rock salt lead telluride by DFT (PBEsol) => Voigt–Reuss–Hill shear modulus 27.13 GPa, E_VRH 67.77 GPa, elastic modulus C11 125.7 GPa, elastic modulus C12 4.74 GPa, elastic modulus C44 14.79 GPa, ν_VRH 0.249; vs measured: shear modulus 22 GPa (cubic, polycrystal, 293 K, isotropic average from single-crystal data), Young's modulus 58 GPa, C11 107.95 GPa (single crystal, 303.2 K), C12 7.64 GPa (single crystal, 303.2 K), C44 13 GPa (302 K, ultrasonic pulse-echo), Poisson's ratio 0.256 (isotropic average of measured elastic constants)
AgCaSrBa2 (P4/mmm) by DFT (PBEsol) => lowest optical-branch frequency at the BZ center (negative for an imaginary mode) 34.02 cm-1, ρ_ph(300 K) in the ab plane 43.87 μΩ-cm, c-axis electron-phonon resistivity at room temperature 48.87 μΩ-cm, electron-phonon coupling strength λ 0.202, electron mean free path at room temperature 9.123 nm
Pt2Mo-type Ni2V (Immm), (010) biaxial strain, ε = -1.6% by MACE-MPA-0 (machine-learned potential) (remark: without LO-TO splitting) => ω_max(Γ) 255 cm-1
4H-ZnS (P63mc), +2.4% uniaxial strain along [11-20] by B1WC => computed bandgap energy 3.15 eV; vs measured: unstrained ZnS (4H, P63mc): band gap 3.85 eV
PtSSe (C2/m), (100) biaxial strain, ε = +1.2% by HSE06+D3(BJ) => cell volume per atom 20.3 Å3/atom
Ti3Ta3C4N2 (P4mm) by PET-OMAD-S (machine-learned potential) => lowest optical-branch frequency at the BZ center (negative for an imaginary mode) 79.52 cm-1
Ni2MgCa2 (Immm) by BEEF-vdW => computed bandgap energy 0.00 eV
PbSi3C6 (Cm), external pressure of 10 GPa by hybrid DFT (HSE06) => computed bandgap energy 0.00 eV